DD-r²SCANH run on gamma-TaNO, (100)-plane biaxial strain: +1.2% finished: calculated band-gap energy = 3.48 eV; vs lab value: unstrained TaNO (C2/m): band gap = 2.03 eV (powder, optical)
DFT (LDA) run on Ti₂Zn₂Sn (Cmmm) finished: calculated band-gap energy = 0.00 eV
HSEsol run on Hf₂Ti₂O (P4/mmm) finished: calculated band-gap energy = 0.00 eV
DFT-HSE06 run on LaGaSe₂ (P2₁), pressure: 1 GPa finished: calculated band-gap energy = 1.05 eV
DFT-PBEsol run on Ba₂CuNiO₄ (C2/m), (001)-plane biaxial strain: -1% finished: calculated band-gap energy = 0.33 eV
vdW-DF-cx run on gamma''-NbNi3 (I4/mmm) finished: calculated band-gap energy = 0.00 eV
HISS+SOC run on Mg₂CdSc₆Zn₃ (Cmmm) finished: calculated band-gap energy = 0.00 eV
r²SCAN+D3(BJ) run on YGaAl₃N₅ (Imm2), (100) biaxial strain, ε∥ = +1.5%, ε⊥ = 0 finished: calculated band-gap energy = 2.40 eV
LDA+U run on AgMnInTe₃ (P1) finished: calculated band-gap energy = 0.36 eV
DFT-HSE06 run on ZnWO₄ (P2/c) finished: calculated band-gap energy = 4.39 eV
DD-RSH-CAM run on RbBiSTe (R3m) finished: calculated band-gap energy = 2.06 eV
DFT-HSE06 run on RbZnAs (P4/nmm), on the lattice of KZnAs finished: calculated band-gap energy = 0.58 eV
DFT-HSE06 run on NbWO₄ (P4̄2₁m) finished: calculated band-gap energy = 0.00 eV
DFT-HSE06 run on NaFeS3 (R-3), +2% biaxial strain in the (0001) plane, other dimensions held finished: calculated band-gap energy = 0.00 eV
HSE12s run on SrZn₂SnSi (I4mm) finished: calculated band-gap energy = 0.00 eV
DFT-r2SCAN run on ZrTiNi (P4/nmm), on the lattice of ZrTiPd finished: calculated band-gap energy = 0.00 eV
DFT-HSE06 run on BaCaCdAs2 (Cmc21) finished: calculated band-gap energy = 1.37 eV
DFT-HSE06 run on Ga₂Al₂BN₅ (R3m) finished: calculated band-gap energy = 3.82 eV
r²SCAN+rVV10 run on Sb₂Se₂Te (R3m), ε_[11̄00] = -2.4%, uniaxial finished: calculated band-gap energy = 0.50 eV
DD-RSH-CAM run on Na4OCl2 (I4/mmm) finished: calculated band-gap energy = 5.74 eV
DFT-HSE06 run on Sc₂O₂S (P3̄m1) finished: calculated band-gap energy = 3.19 eV
B3PW91 run on YFI₂ (P6₃/mmc) finished: calculated band-gap energy = 3.98 eV
DFT (LDA) run on MgAl₂O₄ spinel, ε_[110] = -1%, uniaxial finished: calculated band-gap energy = 5.48 eV
TPSS run on FeSi-type PtAl, ε_[111] = +1.2%, uniaxial finished: calculated band-gap energy = 0.00 eV; vs lab value: unstrained PtAl (P213): band gap = 0 eV (a metal, no gap)